Zr3N [R-3c], -0.75% (0001) biaxial strain by PBEsol (remark: without LO-TO splitting) -> highest Γ-point phonon frequency 521 1/cm
BaSi2 [P6/mmm], P = 1 GPa by PBEsol (remark: without LO-TO splitting) -> highest Γ-point phonon frequency 449 1/cm; vs experiment: BaSi2 (orthorhombic, Pnma): highest zone-centre phonon 486 cm⁻¹ (film, Raman microscopy)
Sc2GaAlO6 [R3] by SevenNet-0+D3(BJ) (machine-learned potential) (remark: without LO-TO splitting) -> highest Γ-point phonon frequency 666 1/cm
PbO [Pmn21], -0.8% biaxial strain in the (010) plane by LDA (remark: doubtful; without LO-TO splitting) -> highest Γ-point phonon frequency 416 1/cm
MgAgSb [F-43m], +2.4% biaxial strain in the (001) plane by MACE-MPA-0 (machine-learned potential) (remark: without LO-TO splitting) -> highest Γ-point phonon frequency 161 1/cm
rock-salt SrSe [Fm-3m], +3% (001) biaxial strain by LDA (remark: without LO-TO splitting) -> highest Γ-point phonon frequency 156 1/cm; vs experiment: unstrained SrSe (Fm-3m): zone-centre TO phonon 141 cm⁻¹
TiHfN2 [P4/mmm] by vdW-DF-cx (remark: without LO-TO splitting) -> highest Γ-point phonon frequency 586 1/cm
TiHfBaSrO6 [P4/mmm] by MACE-MPA-0 (machine-learned potential) (remark: without LO-TO splitting) -> highest Γ-point phonon frequency 771 1/cm
Al2SbAs [P-4m2] by LDA (remark: without LO-TO splitting) -> highest Γ-point phonon frequency 364 1/cm
anti-CdCl2-type Cs2O [R-3m], +2.4% biaxial strain in the (0001) plane by PBEsol (remark: without LO-TO splitting) -> highest Γ-point phonon frequency 271 1/cm
NbTa2N3 [P-6] by PET-OMat-S (machine-learned potential) (remark: without LO-TO splitting) -> highest Γ-point phonon frequency 650 1/cm
LiSn2As2 [R-3m] by PET-MAD-S 1.6 (machine-learned potential) (remark: without LO-TO splitting) -> highest Γ-point phonon frequency 231 1/cm
In3GaAs4 [R3m], on the lattice of In3GaP4 by PBEsol (remark: without LO-TO splitting) -> highest Γ-point phonon frequency 282 1/cm
YCeAg2Se4 [C2/m] by MACE-MPA-0 (machine-learned potential) (remark: without LO-TO splitting) -> highest Γ-point phonon frequency 156 1/cm
Li4NH [I4_1/a] by PBEsol (remark: without LO-TO splitting) -> highest Γ-point phonon frequency 897 1/cm; vs experiment: highest zone-centre phonon 775 cm⁻¹ (powder, Raman spectroscopy)
dhcp Co by PBE (remark: without LO-TO splitting) -> highest Γ-point phonon frequency 235 1/cm
MoSeTe [P6_3mc], P = 8 GPa by rev-vdW-DF2 (remark: without LO-TO splitting) -> highest Γ-point phonon frequency 331 1/cm
LiBi [P4/mmm], at 2 GPa by r2SCAN (remark: doubtful; without LO-TO splitting) -> highest Γ-point phonon frequency 274 1/cm
MgCdTe2 [R3m] by PBEsol (remark: without LO-TO splitting) -> highest Γ-point phonon frequency 249 1/cm
SiSSe [P3m1] by PBE+D3(BJ) (remark: without LO-TO splitting) -> highest Γ-point phonon frequency 516 1/cm
Al5In2As5Sb2 [Cm], fixed Ga2Al5As5Sb2 cell by PET-OMAD-S (machine-learned potential) (remark: without LO-TO splitting) -> highest Γ-point phonon frequency 385 1/cm
Be12Hf [I4/mmm] by PET-OMat-S (machine-learned potential) (remark: without LO-TO splitting) -> highest Γ-point phonon frequency 801 1/cm
Cd2PtLi [Fm-3m], fixed LiPtIn2 cell by PBE (remark: without LO-TO splitting) -> highest Γ-point phonon frequency 280 1/cm
SrFBr [P6_3/mmc] by revPBE (remark: without LO-TO splitting) -> highest Γ-point phonon frequency 260 1/cm
orthorhombic SiS2, +2.4% (001) biaxial strain by PBE+D3(BJ) (remark: without LO-TO splitting) -> highest Γ-point phonon frequency 612 1/cm; vs experiment: unstrained SiS2 (bulk chain structure of edge-sharing tetrahedra, Ibam): highest zone-centre phonon 630 cm⁻¹ (Raman)
HfGeO4 [P-4m2] by PBEsol (remark: without LO-TO splitting) -> highest Γ-point phonon frequency 739 1/cm
WMoS4 [P-6m2], +2% (0001) biaxial strain by PBE+D3(BJ) (remark: without LO-TO splitting) -> highest Γ-point phonon frequency 458 1/cm
HfSi2CGe2 [Cm] by PET-OMAD-S (machine-learned potential) (remark: without LO-TO splitting) -> highest Γ-point phonon frequency 805 1/cm
Co9HfTaTi [P4mm] by SevenNet-0 (machine-learned potential) (remark: without LO-TO splitting) -> highest Γ-point phonon frequency 243 1/cm
MoSSe [P-6m2], +0.75% (0001) biaxial strain by LDA (remark: without LO-TO splitting) -> highest Γ-point phonon frequency 460 1/cm; vs experiment: MoSSe (Janus 2H-type monolayer, P3m1): highest zone-centre phonon 444 cm⁻¹ (monolayer, 10 K, Raman)
MoTiN2 [R-3m] by PET-OMAD-S (machine-learned potential) (remark: without LO-TO splitting) -> highest Γ-point phonon frequency 585 1/cm
zinc-blende AlP [F-43m], -3% strain applied along the [110] axis by GFN1-xTB (tight binding) (remark: without LO-TO splitting) -> highest Γ-point phonon frequency 386 1/cm; vs experiment: unstrained AlP (F-43m): zone-centre TO phonon 440.3 cm⁻¹